Simulation summary

According to DFT-PBEsol, B2 FeRh has a V/N of 13 Å^3/atom. When FeRh (Pm-3m) is measured, the volume is 13.41 Å³/atom (diffraction).